Calculated properties

We ran HISS on the Cr_Bi defect in monoclinic Ba2BiTaO6 (1 in 4) and found that its theoretical largest spacing between adjacent energy levels near the Fermi level is 3.324 eV, its theoretical occupied-unoccupied gap is 3.324 eV, its net spin magnetization integrated over the cell is 3 μ_B and its largest local spin magnetic moment μ_spin is 2.626 μ_B. As measured, Ba2BiTaO6 (R-3) has a band gap of 3.2 eV (film, 40 nm, optical absorption).
When the Se_O defect (next to 4 Gd) in Gd2Sn2O7 (gadolinium stannate) in Fd-3m (1 in 28) is calculated with r2SCAN, the theoretical largest spacing between adjacent energy levels near the Fermi level is 2.870 eV and the theoretical occupied-unoccupied gap is 2.870 eV. Measurements on undoped Gd2Sn2O7 (Fd-3m) find a band gap of 4.9 eV (experimental value quoted from Pei et al.).
We ran r2SCAN on Y substituting for Ra in RaSrHfSnO6 in F-43m (1 in 4) and found that its theoretical largest spacing between adjacent energy levels near the Fermi level is 4.454 eV and its theoretical occupied-unoccupied gap is 0.000 eV.
We ran GAM on the Ga_Mg defect (site 1 of 2) in Mg2SiO4 (magnesium orthosilicate) in P-3m1 (1 in 12) and found that its theoretical largest spacing between adjacent energy levels near the Fermi level is 2.271 eV and its theoretical occupied-unoccupied gap is 0.506 eV. When undoped Mg2SiO4 (Pnma) is measured, the optical gap is 8.4 eV (optical absorption and reflectivity).
When hexagonal GaTe in P63/mmc is calculated with r2SCAN, the theoretical largest spacing between adjacent energy levels near the Fermi level is 0.538 eV and the theoretical occupied-unoccupied gap is 0.538 eV. In experiments on GaTe (P63/mmc), the smallest direct gap is 1.45 eV (film, optical transmission).
We ran evGW@r²SCAN on ordered Hf0.75Ti0.25O2 in Pm and found that its theoretical largest spacing between adjacent energy levels near the Fermi level is 4.532 eV and its theoretical occupied-unoccupied gap is 4.532 eV.
When KCdCO3F in P-6c2 is calculated with optB88-vdW, the theoretical largest spacing between adjacent energy levels near the Fermi level is 3.080 eV and the theoretical occupied-unoccupied gap is 3.080 eV. As measured, KCdCO3F (P-6m2) has an optical gap of 5.11 eV (powder, diffuse reflectance).
When the Sb_Si defect in ZnSiO3 (zinc metasilicate) in Ibam (1 in 12) is calculated with HSE06, the theoretical largest spacing between adjacent energy levels near the Fermi level is 2.542 eV, the theoretical occupied-unoccupied gap is 2.043 eV, the net spin magnetization integrated over the cell is 1 μ_B and the largest local spin magnetic moment μ_spin is 0.200 μ_B.